Calculated properties

| compound | symmetry | case | method | remark | result | observed |
|---|---|---|---|---|---|---|
| MgGe₂O₅ | #63 | - | DFT (PBEsol) | - | electron effective mass m* 0.30 m_0 | - |
| CuAg₇ | #47 | - | EAM (force field) | - | incompressibility 110 GPa | - |
| Sn₂Ge₃S₂Se₃ | #160 | - | r2SCAN meta-GGA | - | volume 24.5 Å^3/atom | - |
| Co2PtPd | Pmmm | - | SOGGA | - | electronic DOS in a window of about ±0.2 eV centered on the Fermi energy 1.142 states/eV per atom; average band velocity magnitude at EF 3.077 10⁵ m/s; spin polarization near EF -68.05 %; maximum local spin moment 1.841 Bohr magnetons; MAE per atom (> 0 for easy axis) 0.413 meV per atom; magnetocrystalline anisotropy constant K (K > 0 for an easy axis) 5.227 MJ/m³ | - |
| Zn₃Ni₂Ti | #123 | - | HISS | - | calculated band gap Eg 0.00 eV | - |
| CuCd₇ | #69 | - | HSE06 hybrid DFT | doubtful: it relaxed to a cell whose proportions differ from the given one's by over 8% | E_form 0.03 eV per atom | - |
| Rh₈Fe₂TaZrMg₄ | #139 | - | DFT-LDA | - | total magnetic moment per atom 0.53 Bohr magnetons per atom | - |
| AgPdAu₂ | #225 | - | r²SCAN-L | - | volume 17.3 Å^3/atom | - |
| AuRb₂Cs₂Br₂Cl | #10 | - | PET-OMat-S (machine-learned potential) | without LO-TO splitting | highest phonon wavenumber at q = 0 (without LO–TO splitting) 109 cm-1 | - |
| T′-phase CuLa₂O₄ | - | - | AM05 | - | electronic DOS in a window of about ±0.2 eV centered on the Fermi energy 0.158 states/eV per atom | - |
| C₇H₆N₂ | #4 | under an applied pressure of 2 GPa | r²SCAN+D3(BJ) | - | volume 8.3 Å^3/atom | C7H6N2 (P21) at ambient pressure: volume 9.55 Å³/atom (110 K, diffraction) |
| InAl₂Ru₁₂ | #87 | - | r2SCAN meta-GGA | - | theoretical density 10.85 g/cc; mean nearest-neighbour (NN) spacing 2.623 Å; lattice parameter a 6.069 Å; c-axis length 11.48 Å; average nearest-neighbor distance at the 12-coordinate In site 2.810 Å | - |
| AlMoNb₂ | #221 | - | PET-MAD-S 1.6 (machine-learned potential) | - | incompressibility 158 GPa | - |
| NiCo₂Mo₃Si₃ | #156 | uniaxial [11̄00] strain of +2% | HSE06 hybrid DFT | - | calculated band gap Eg 0.00 eV | - |
| SnHf₃Cd₄O₁₂ | #2 | uniaxial [001] strain of +1.5% | DFT (PBEsol) | - | strong-absorption onset (α = 10 μm⁻¹) 3.591 eV; spectral reflectance at 589 nm 17.02 %; real part of the complex refractive index at 589 nm 2.404; k at 589 nm 0.002; real part of the complex refractive index at 193 nm 2.335; k at 193 nm 1.438 | - |
| Ir₂Ti₄Si₃Ge | #71 | - | HSE12+SOC | - | electronic DOS in a window of about ±0.4 eV centered on the Fermi energy 0.258 states/eV per atom | - |
| MgRb₂Cl₂Br₂ | #139 | - | DFT-LDA | - | incompressibility 27 GPa | - |
| wolframite TaInO₄ | - | [100] axis strained by -3%, remaining dimensions unchanged | PET-OMat-S (machine-learned potential) | - | strain energy 8.427 meV per atom; uniaxial tensile stress (negative in compression) -7.313 GPa | - |
| Pb₂WMoHf₄ | #123 | (100) plane strained biaxially by +2% | r2SCAN meta-GGA | - | volume 20.7 Å^3/atom | - |
| zincblende InN | - | under an applied pressure of 5 GPa | TM | - | volume 15.2 Å^3/atom | InN (P63mc) at ambient pressure: volume 15.39 Å³/atom (diffraction) |
| 1T-SnSe₂ | - | - | rev-vdW-DF2 | - | harmonic mean of the directional hole effective masses 0.588 m_0 | - |
| Pt₄VNb₃Si₄ | #6 | - | PET-OMat-S (machine-learned potential) | - | incompressibility 208 GPa | - |
| Sn₂AuCu₉ | #123 | - | PET-OMat-S (machine-learned potential) | - | elastic modulus C44 50.71 GPa; Voigt-Reuss-Hill Poisson ratio ν_VRH 0.365; polycrystalline longitudinal sound velocity 4.063 km/s; aggregate shear-wave velocity VS 1.875 km/s; Debye temperature ΘD from the average sound velocity 260.2 K | - |
| Pb2Cd2SSe3 | Cm | - | MACE-MPA-0 (machine-learned potential) | - | G_VRH 18.56 GPa; E_Hill 49.40 GPa; Voigt-Reuss-Hill Poisson ratio ν_VRH 0.331; polycrystalline longitudinal sound velocity 3.180 km/s; aggregate shear-wave velocity VS 1.598 km/s; Debye temperature ΘD from the average sound velocity 180.2 K | - |